Calculated properties

Q: What does HSE06 hybrid DFT give for Mg2Zn5S7 (R3m)?
A: The lowest optical phonon at the zone centre (negative if imaginary) is 32.43 cm⁻¹.

Task: estimate the rev-vdW-DF2 result for Mg2SeBr2 (P-3m1).
Answer: elastic constant C13 10.42 GPa, elastic constant C33 35.31 GPa, elastic constant C44 8.10 GPa and Poisson's ratio (Hill average) 0.258

Q: What does vdW-DF give for Hf2SnS4Se2 (P-3m1) (remark: without LO-TO splitting)?
A: The highest zone-center phonon frequency is 304 cm-1.

Task: estimate the MACE-MPA-0 (machine-learned potential) result for LiIrAs2O6 (R3) (remark: doubtful: it relaxed to a cell whose proportions differ from the given one's by over 8%).
Answer: elastic constant C44 2.63 GPa, highest zone-centre vibration of the computed cell 626.1 cm⁻¹, Poisson's ratio (Hill average) 0.306, longitudinal speed of sound in a polycrystal 2.857 km/s, transverse speed of sound in a polycrystal 1.510 km/s and elastic Debye temperature 211.0 K

Q: What does r2SCAN meta-GGA give for GaPO4 (I-4) (+1% axial strain in the [110] direction)?
A: The computed smallest direct gap is 5.763 eV.
When unstrained GaPO4 (P3121) is measured, the band gap is 7.1 eV.

Q: What does SevenNet-l3i5 (machine-learned potential) give for Rb2AlF6 (P-3m1)?
A: The elastic constant C44 is 7.85 GPa, the Poisson's ratio (Hill average) is 0.312, the longitudinal speed of sound in a polycrystal is 3.302 km/s, the transverse speed of sound in a polycrystal is 1.725 km/s and the elastic Debye temperature is 224.9 K.

Task: estimate the DFT-LDA result for Ba2SrSiO5 (I4/mcm) (remark: doubtful).
Answer: hole mass (harmonic mean over directions) 1.103 m_e

Task: estimate the PET-OMAD-S (machine-learned potential) result for HfMo (Fd-3m) (remark: without LO-TO splitting).
Answer: highest zone-center phonon frequency 195 cm-1

Q: What does r2SCAN+SOC give for MgHfAg4 (Cmmm) (pressure: 1.5 GPa)?
A: The density of states within about 0.2 eV of the Fermi level is 0.376 states/eV per atom.

Q: What does PET-MAD-S 1.6 (machine-learned potential) give for Sr2In2Al2Te5Se3 (P1)?
A: The transverse speed of sound in a polycrystal is 1.745 km/s and the elastic Debye temperature is 179.9 K.

Task: estimate the r2SCAN meta-GGA result for Heusler Co2MnGa (Fm-3m) (+3% uniaxial strain along [111]).
Answer: density of states within about 0.2 eV of the Fermi level 0.747 states/eV per atom, mean Fermi velocity 2.267 10⁵ m/s, spin polarisation near the Fermi level 3.75 %, largest spin moment on one atom 3.058 μB, energy relative to the unstrained cell 10.87 meV/atom and uniaxial stress, positive in tension 9.452 GPa
As measured, unstrained Co2MnGa (L21, Fm-3m) has an ordered moment of 3 μB (for Mn).

Q: What does PET-OMat-S (machine-learned potential) give for Pd2Fe7 (P-31m) (lattice fixed to that of Co2Fe7)?
A: The lowest optical phonon at the zone centre (negative if imaginary) is 127.3 cm⁻¹.

Task: estimate the r2SCAN+D3(BJ)-ATM result for BeAg2GeS4 (I-4) (remark: doubtful: it includes the strain energy of another functional's geometry).
Answer: formation energy -0.6 eV/atom

Task: estimate the RS-DDH result for ScVO4 (P2/c) (at 3 GPa).
Answer: computed smallest direct gap 3.639 eV
Experimentally, ScVO4 (I41/amd) at ambient pressure has an optical gap of 3.49 eV (77 K, lowest band of the luminescence excitation spectrum).

Q: What does HISS give for Cr2WRh9 (P-3m1) (remark: doubtful: the cell isn't fully relaxed)?
A: The net magnetic moment is 0.4 μB/atom.

Q: What does r2SCAN+rVV10 give for RbFeF6 (R-3m)?
A: The net magnetic moment is 0.4 μB/atom.